formula & symmetry & case & functional & remark & result & experimental value \\
\hline
GeSb$_{2}$S$_{2}$Te$_{2}$ & - & two-dimensional structure, +1.6% in-plane biaxial strain & HSE06@PBE & doubtful & ionization energy 6.66 eV & - \\
monoclinic Ga$_{8}$P$_{3}$As$_{2}$Sb$_{3}$ & Pm & -1.2% biaxial strain parallel to (100) & SevenNet-0 (machine-learned potential) & - & volume 24.2 Å³/atom & - \\
cubic hafnium(IV) silicate & F-43m & - & PBEsol & - & volume 22.8 Å³/atom & HfSiO4 (I41/amd): volume 10.73 Å³/atom (diffraction) \\
Ni2Cu3Al3 & P-6m2 & - & PBE & - & volume 13.3 Å³/atom & - \\
monoclinic ordered Hf$_{0.25}$Zr$_{0.75}$N & C2/m & - & PET-MAD-S 1.6 (machine-learned potential) & - & volume 12.0 Å³/atom & - \\
Ge2SnZrO6 & Fm-3m & - & r2SCAN & - & mean electron mass 0.32 m_e & - \\
4Hc-TaSe2 & P63mc & - & PBE+D3(BJ) & - & energy of formation -0.81 eV/atom & - \\
LiAuClI & Pmm2 & - & PBE+D3 & - & mean electron mass 0.28 m_e & - \\
Sr2SnRuO6 & I4/m & - & PBE & - & density of states within about 0.2 eV of the Fermi level 0.487 states/eV per atom; spin polarisation near the Fermi level -99.94 %; largest spin moment on one atom 1.205 μB & - \\
tetragonal NbZrCN & P4/mmm & biaxially strained by +1% in the (001) plane, cell otherwise fixed & r²SCAN+rVV10 & - & density of states within about 0.2 eV of the Fermi level 0.358 states/eV per atom; mean Fermi velocity 8.016 10⁵ m/s & - \\
tantalum disulphide & - & two-dimensional structure, +4% in-plane biaxial strain & PET-OMat-S (machine-learned potential) & - & energy relative to the unstrained cell 44.35 meV/atom; mean in-plane stress, positive in tension 5.093 N/m & - \\
wurtzite indium monoarsenide & P6$_{3}$mc & - & PBEsol0 & - & calculated smallest direct gap 0.971 eV & InAs (wurtzite, P63mc): band gap 0.44 eV (nanostructure, 300 K, polarized photocurrent spectroscopy) \\
Pb3ZrTi2O9 & P4mm & -1% biaxial strain in the (001) plane & PBE & - & hole mass (harmonic mean over directions) 0.496 m_e & - \\
NbS2 & P63/mmc & - & LDA & - & lowest optical phonon at the zone centre (negative if imaginary) 44.92 cm⁻¹ & - \\
hexagonal NbMoS$_{2}$Se$_{2}$ & P-6m2 & - & LDA & - & density of states at the Fermi level 0.472 states/eV per atom & - \\
monoclinic PtSnS$_{4}$ & P2/m & - & PET-OMat-S+D3(BJ) (machine-learned potential) & - & bulk modulus 48 GPa & - \\